Calculated properties

ordered Mg₀.₅Cd₀.₅Se [R3m, No. 160], +1% equibiaxial strain in (101̄0) | DFT (PBE) (remark: without LO-TO splitting) | highest-frequency Γ mode without LO–TO splitting: 263 1/cm
perovskite RbMnF₃ | DFT (PBE) (remark: not the ground state) | bulk elastic modulus: 61 GPa; vs observed: bulk modulus 67 GPa (from the measured elastic constants of Rousseau et al. 1974)
GaAl₂PAs₂ [Imm2, No. 44], at the lattice parameters of InAl₂PAs₂ | HSE06@PBE | computed bandgap energy: 1.77 eV
ordered Ba₀.₅Sr₀.₅TiO₃ [Fm3̄m, No. 225], -4.5% equibiaxial strain in (001) | PET-OMAD-S (machine-learned potential) | mean atomic volume: 11.5 Å^3/atom
SnSSe [Cm, No. 8], uniaxial ε_[010] = +2%, ε_⊥ = 0 | PBE+D3(BJ) | conduction-band effective mass: 0.33 m0
rock salt ErS | DFT (PBE) (remark: not the ground state) | mean atomic volume: 21.6 Å^3/atom; vs observed: volume 20.15 Å³/atom (diffraction)
α-Sn [Fd3̄m, No. 227] | DFT (PBE) | lattice constant a: 6.644 Å | ρ: 5.378 g/cm³ | average nearest-neighbor distance ⟨d_NN⟩: 2.877 Å; vs observed: a = 6.489 Å (diamond structure), density 5.769 g/cm³ (gray, cubic, 298 K)
Si₈C₇Ge [P3m1, No. 156], 1 GPa | rev-vdW-DF2 | lattice constant a: 3.061 Å | c lattice constant: 23.31 Å | ρ: 3.348 g/cm³ | average nearest-neighbor distance ⟨d_NN⟩: 1.919 Å | minimum first-shell distance around Ge: 2.497 Å | d_max from Ge to its first coordination shell: 2.497 Å
Ge2SiN4 [R3m], +1.5% biaxial strain in the (11-20) plane | DFT (PBEsol) | c lattice constant: 14.18 Å | ρ: 5.654 g/cm³ | average nearest-neighbor distance ⟨d_NN⟩: 1.884 Å | minimum first-shell distance around Ge: 1.880 Å | d_max from Ge to its first coordination shell: 2.034 Å | strain component in the direction normal to (112̄0): -0.553 %
beta-Ga₂O₃ [C2/m, No. 12], uniaxial strain ∥ [100]: +1.5% | PET-OMat-S (machine-learned potential) | E_strain: 1.086 meV/atom | tension-positive uniaxial stress: 2.098 GPa
B₃PAsSb [P3m1, No. 156] | DFT (PBE) | formation energy per atom: 0.10 eV atom⁻¹
ordered GeSe₀.₅Te₀.₅ [R3̄m, No. 166] | DFT (PBEsol) | lattice constant a: 4.059 Å | c lattice constant: 19.81 Å | ρ: 6.201 g/cm³ | average nearest-neighbor distance ⟨d_NN⟩: 2.836 Å
CuSn₄ [Ccce, No. 68], +1.5% equibiaxial strain in (010) | DFT (PBE) | lattice constant a: 6.506 Å | b: 11.87 Å | c lattice constant: 6.492 Å | ρ: 7.131 g/cm³ | average nearest-neighbor distance ⟨d_NN⟩: 2.817 Å | minimum first-shell distance around Sn: 2.817 Å
MgScGaC2 [P-4m2] | DFT (PBE) | lowest q = 0 optical phonon frequency ν_opt (minus sign if imaginary): -89.07 1/cm
Hg₃Te₂S [P3̄m1, No. 164] | SevenNet-l3i5 (machine-learned potential) | formation energy per atom: 0.01 eV atom⁻¹
ordered In₀.₇₅Ga₀.₂₅P [P4̄3m, No. 215], uniaxial strain ∥ [110]: -3.6% | PBE+D3(BJ) | mean atomic volume: 23.9 Å^3/atom
ordered Ge₀.₈Si₀.₂ [Imma, No. 74], -1.5% equibiaxial strain in (010) | DFT (PBEsol) (remark: doubtful: the gap is so narrow that the bands may be crossed or inverted) | computed bandgap energy: 0.10 eV; vs observed: unstrained Ge0.8Si0.2 (diamond, random alloy, Fd-3m): band gap 0.85 eV (300 K)
ordered W₀.₅Mo₀.₅Te₂, two-dimensional structure | rev-vdW-DF2 | computed minimum direct band gap: 1.113 eV
Ba2YNbO6 [Fm-3m], +0.75% uniaxial strain along [111] | HSE06@PBE | computed minimum direct band gap: 4.799 eV; vs observed: unstrained Ba2YNbO6 (Fm-3m): band gap 3.8 eV (powder, diffuse reflectance)
ZnF₂ [Fm3̄m, No. 225] | PBE+D3 | mean atomic volume: 10.8 Å^3/atom; vs observed: ZnF2 (P42/mnm): volume 11.56 Å³/atom (293 K, diffraction)
Sr₂RuSnO₆ [I4/m, No. 87], uniaxial ε_[001] = +1.6%, ε_⊥ = 0 | DFT (PBEsol) | average nearest-neighbor distance ⟨d_NN⟩: 2.119 Å | minimum first-shell distance around Sn: 2.055 Å | d_max from Sn to its first coordination shell: 2.112 Å
LiInTe₂ [R3̄m, No. 166] | r2SCAN+SOC | mean atomic volume: 27.5 Å^3/atom
CoNi₂GeAl₂ [P4mm, No. 99], uniaxial strain ∥ [110]: +2.4% | PET-OMat-S (machine-learned potential) | E_strain: 3.003 meV/atom | tension-positive uniaxial stress: 3.335 GPa
Pb2GeSi5 [Cm] | DFT (PBE) | DOS within ~0.2 eV of E_F: 0.089 states/eV per atom